Mo₂VW₃ (P4/mmm, no. 123) (fixed VNb₂W₃ cell) was studied in rev-vdW-DF2, where its near-Fermi-level density of states (DOS, window half-width ≈ 0.2 eV) equals 0.509 states/eV per atom.
Within HSE06, AlCoRu (Cmcm, no. 63) ((001) biaxial strain, ε = -0.8%) is found to have a volume per atom of 13.1 Å³/atom.
Within PBEsol, Ca₃GaHg₂ (P4/mmm, no. 123) (fixed Ca₃Ag₂Ga cell) is found to have an average distance from each atom to its closest neighbor of 3.135 Å and a mean Hg-site bond distance (CN = 8) of 3.164 Å.
Within PBEsol, MgZn4SSe4 (R3m) is found to have a ΘD (elastic) of 272.6 K.
Within PET-OMat-S (machine-learned potential), Mg₄O₇Zn₃ (I4/mmm, no. 139) ((001) biaxial strain, ε = -1.5%) is found to have an E(ε) − E(0) of 3.639 meV/atom and an avg. in-plane stress (+ = tension) of -4.102 GPa.
Within HSE06, CoIrW₂ (P4/mmm, no. 123) is found to have a calculated band gap of 0.00 eV.
Be2CdZnTe4 (P3m1) was studied in PBEsol, where its bulk modulus B0 equals 51 GPa.
As₂GeMg₂P₂Sn (C2, no. 5) was studied in LDA (remark: doubtful: it includes the strain energy of another functional's geometry), where its formation energy from the elements equals -0.27 eV/atom.
Within HSE06, Ba₂O₆TaTi (Fm-3m, no. 225) is found to have a lowest zone-center optical phonon frequency (negative if imaginary) of 126.0 1/cm.
Within LDA, lithium hexafluoroniobate (Fm-3m, no. 225) (remark: doubtful) is found to have a hole effective mass (harmonic mean over directions) of 3.247 m0.
La₃N₂S (P-3m1, no. 164) was studied in HSE06, where its formation energy from the elements equals -1.73 eV/atom.
B₅N₄P (I-4, no. 82) was studied in HSE06 (remark: doubtful), where its average electron effective mass equals 0.35 m0.
As₂Ba₂MnO₂Zn₂ (I4/mmm, no. 139) ((001) biaxial strain, ε = +1%) was studied in PBEsol+DMFT, where its largest long-lived d-shell local moment in the paramagnetic state equals 4.699 μB and its max. instantaneous d moment equals 4.728 μB.
NaAsS2 (C2/c) was studied in N12, where its calculated band gap equals 1.45 eV. Measurements on NaAsS2 (P21/c) find a band gap of 2.23 eV.
InPdPt (C2/m, no. 12) was studied in MACE-MPA-0 (machine-learned potential), where its bulk modulus B0 equals 140 GPa.
S₂SnZn (R3m, no. 160) was studied in LDA (VWN), where its average electron effective mass equals 0.45 m0.
In2Ga4NP4As (P1) (+1% biaxial strain in the (100) plane, other dimensions held) was studied in HSE06, where its calculated band gap equals 0.94 eV.
chalcopyrite copper indium diselenide (I-42d, no. 122) was studied in r2SCAN, where its bulk modulus B0 equals 62 GPa. Experiment gives CuInSe2 (I-42d) a bulk modulus of 53.6 GPa (chalcopyrite).
Within r2SCAN, ZrPdSn (F-43m) (-1% biaxial strain in the (111) plane) (remark: without LO-TO splitting) is found to have a maximum zone-center phonon frequency (no LO-TO splitting) of 203 1/cm.
AlGaIn₂PSb₃ (P1, no. 1) was studied in HSE06, where its calculated band gap equals 0.93 eV.
Within r2SCAN, Ag₂Cu₃Ni (P-3m1, no. 164) is found to have a volume per atom of 13.4 Å³/atom.
CuMgPtSb (F-43m, no. 216) was studied in N12, where its volume per atom equals 16.5 Å³/atom.
RbCs4F5 (C2/m) was studied in HSE06, where its bulk modulus B0 equals 23 GPa.
Within HISS, rock-salt titanium carbide (Fm-3m, no. 225) (ε_[111] = +1%, uniaxial) is found to have a volume per atom of 9.9 Å³/atom. In experiments on unstrained TiC (Fm-3m), the volume is 10.13 Å³/atom (diffraction).